monoclinic CsNaMgO₂ (cesium sodium magnesium oxide) (C2/c)
functional: HSE06 hybrid DFT
theoretical band gap: 4.63 eV

ScVB4 (P6/mmm), (11-20) surface, 6.0 Å film
functional: HSE12
theoretical band gap: 0.00 eV

orthorhombic Sc₃Hf₂ZrRu₃Ir₃ (Imm2)
functional: HSE06 hybrid DFT
theoretical band gap: 0.00 eV

monoclinic ordered Cs₀.₂Rb₀.₈F (010) surface (C2/m), film 6.0 angstroms in thickness
functional: HSE06 hybrid DFT
theoretical band gap: 5.59 eV

trigonal RbCdSbBr₆ (P312)
functional: DFT (PBEsol)
theoretical band gap: 2.97 eV

rhombohedral LaAg₈Te₆ (lanthanum silver telluride) (R3̄), (112̄0)-oriented surface, film 7.6 angstroms in thickness
functional: DFT (PBEsol)
theoretical band gap: 0.00 eV

rhombohedral V-Cr compound V₄Cr (101̄1) surface (R3̄m), film 3.4 angstroms in thickness
functional: DFT (PBEsol)
theoretical band gap: 0.00 eV

orthorhombic Zr₄Ti₃SnO₁₆ (zirconium titanium tin oxide) (Pmm2)
functional: DFT (PBEsol)
theoretical band gap: 1.94 eV

triclinic Ta-W-Mo compound Ta₃W₂Mo₂ (001) surface (P1̄), film 11.9 angstroms in thickness
functional: HSE06 hybrid DFT
theoretical band gap: 0.00 eV

Sr2MgAg (P4/mmm), (110) surface, 5.5 Å film
functional: HSE03+SOC
theoretical band gap: 0.00 eV

rhombohedral platinum(IV) selenide (PtSe₂) (R3̄m), 2D slab, 2-layer-thick film
functional: HSE06 hybrid DFT
theoretical band gap: 1.38 eV
expt.: PtSe2 (layered 1T, P-3m1): band gap = 0.6 eV (few layers, 2 layers, scanning tunneling spectroscopy)

hexagonal close-packed nickel (112̄0) surface, film 6.1 angstroms in thickness
functional: DFT (PBEsol)
theoretical band gap: 0.00 eV
expt.: bulk Ni (Fm-3m): band gap = 0 eV (a metal, no gap)

NbW4Mo (Amm2), (010) surface, 4.7 Å film
functional: DFT (PBEsol)
theoretical band gap: 0.00 eV

Ti4IrCu, (110) film, about 8 Å thick, with Au for the outermost Cu
functional: HSE06 hybrid DFT
theoretical band gap: 0.00 eV

cubic Sc-Hf-Ir-Co compound ScHfIrCo (110) surface (F4̄3m), film 9.0 angstroms in thickness
functional: HSE06 hybrid DFT
theoretical band gap: 0.00 eV

trigonal ordered Cd₀.₂₅Zn₀.₇₅S₀.₅Te₀.₅ (112̄0) surface (P3m1), film 6.2 angstroms in thickness
functional: HISS+SOC
theoretical band gap: 2.89 eV